DFT results

Formula & Symmetry & Case & measured & Method & Result \\
\hline
MoZn$_7$ intermetallic & Fm-3m, cubic & - & - & r²SCAN & density 8.02 g/cm³; energy above competing phases 24 meV/atom; cohesive energy 1.99 eV/atom; states at Fermi level 0.27 per eV per atom \\
(C$_2$H$_6$)(CH$_4$)(HCl)$_2$(PCl$_2$F) & P-1, triclinic & - & - & r2SCAN+rVV10 & magnetic moment 0.0 μB per atom \\
K$_2$Ba$_3$Ta$_2$W$_2$O$_{15}$ & P-3m1, trigonal & - & - & r²SCAN & shear modulus 48 GPa; Young's modulus 121 GPa \\
TiPd$_3$ intermetallic & I4/mmm, tetragonal & - & TiPd3 (P63/mmc): formation enthalpy -260 kJ/mol & GGA-PBEsol & formation energy -0.6 eV per atom \\
AlSi$_4$As & P3m1, trigonal & - & - & HSE & least vertical distance from the electrons' band to the next, near its edge, in HSE06, up to 5 eV 0.23 eV \\
KBeAlAsP & Imm2, orthorhombic & - & - & HSE & theoretical least direct gap 1.93 eV \\
MgTe & R-3m & temperature: 900, bands: hse06, carriers: electrons, doping: 19 & - & r2SCAN's bands fitted to HSE06's (with spin-orbit coupling) & band gap of the bands used, in HSE06 with spin-orbit coupling 1.55 eV \\
Sr$_2$Bi$_2$MgTi$_3$O$_{12}$ & C2, monoclinic & - & - & r²SCAN & formation energy -2.8 eV per atom \\
La2CdZnTi2O9 & P21/c & - & - & HSE & magnetic moment 0.0 μB per atom \\
TlGeTe$_2$ & P2$_1$/c, monoclinic & (110) face & - & r²SCAN & surface energy 0.1 J/m² \\
Nb5Mo3 & Im-3m & spin-orbit: if heavy & - & r²SCAN & logarithmic mean energy of the phonons that couple in r2SCAN, with any correction for spin-orbit coupling 18.3 meV; London penetration depth without defects in r2SCAN, with any correction for spin-orbit coupling 29 nm; coherence length without defects in r2SCAN, with any correction for spin-orbit coupling 758 nm; spread of the superconducting gap over the Fermi surface in r2SCAN, with any correction for spin-orbit coupling 35 %; product of λ and the phonons' mean square energy in r2SCAN, with any correction for spin-orbit coupling 206 meV² \\
tungsten sulfoselenide & P-3m1, trigonal & - & - & r2SCAN+rVV10 & volume 19 Å³ per atom \\
W$_{15}$Te$_6$Se$_{14}$S$_{10}$ & P-6, hexagonal & - & - & HSE06+D3 & theoretical band gap 0.9 eV \\
NaSr$_6$Mg$_{23}$ intermetallic & Fm-3m, cubic & - & - & r²SCAN & density 2.16 g/cm³; energy above competing phases 27 meV/atom; cohesive energy 1.76 eV/atom; states at Fermi level 0.53 per eV per atom \\
MgAu2O4 & I41/a & - & - & r2SCANh & theoretical band gap 2.7 eV \\
AgIr$_3$O$_8$ (silver iridium oxide) & P2, monoclinic & - & - & r²SCAN & shear modulus 74 GPa; Young's modulus 198 GPa \\
TlAg$_2$RhO$_4$ (thallium silver rhodium oxide) & P-31m, trigonal & - & - & HSE & theoretical least direct gap 1.51 eV; theoretical band gap with spin-orbit coupling 1.31 eV; density 8.51 g/cm³; energy above competing phases 8 meV/atom \\
Sc$_3$AlB$_4$N$_2$ & R-3m, rhombohedral & spin-orbit: if heavy & - & phonons alone in r2SCAN, at 300 K & phonon-limited resistivity at 300 K 24.93 μΩ cm; mean free path of electrons at 300 K in r2SCAN, with any correction for spin-orbit coupling 8.6 nm \\
SiS & Cmc21 & - & - & strained cells' levels (r2SCAN, without spin-orbit coupling) & holes' deformation potential 1.7 eV \\
La4BiO4I & C2/m & temperature: 300 & - & r²SCAN & lattice thermal conductivity in its best direction at 300 K by the Boltzmann equation in r2SCAN 4.19 W/(m K); mean lattice thermal conductivity with one isotope of each element at 300 K by the Boltzmann equation in r2SCAN 2.97 W/(m K); share of the heat-carrying phonons' scattering that is by four-phonon collisions at 300 K by the Boltzmann equation in r2SCAN 15.0 %; free path beyond which half of the heat is carried at 300 K by the Boltzmann equation in r2SCAN 10.7 nm; lattice thermal conductivity along a at 300 K by the Boltzmann equation in r2SCAN 1.80 W/(m K); lattice thermal conductivity along b at 300 K by the Boltzmann equation in r2SCAN 4.19 W/(m K) \\
LiSrP (lithium strontium phosphide) & P6$_3$/mmc, hexagonal & - & - & r2SCAN+rVV10 & static dielectric constant 19 \\
Hg$_3$TeO$_6$ & Ia-3d, cubic & - & - & r2SCAN+rVV10 & magnetic moment 0.0 μB per atom \\
Ta$_3$S$_4$ (tantalum sulfide) & P6$_3$/m, hexagonal & - & - & r²SCAN & ratio of the second-greatest to the greatest of the three principal plasma energies 0.30; share of sunlight that a flat surface absorbs 57 %; transmittance of daylight through a film 10 nm thick 32 %; plasmonic quality −ε1/ε2 at 633 nm 0.00; reflectance at 633 nm 44 %; contrast of the reflectance between polarisations at 633 nm 9 points \\
tetragonal Nd$_{2}$PbS$_{4}$ & I$\bar{4}$2d, #122 & wavelength: 193 & - & HSE & refractive index at 193 nm on HSE06's bands 1.91; birefringence at 193 nm on HSE06's bands 0.272 \\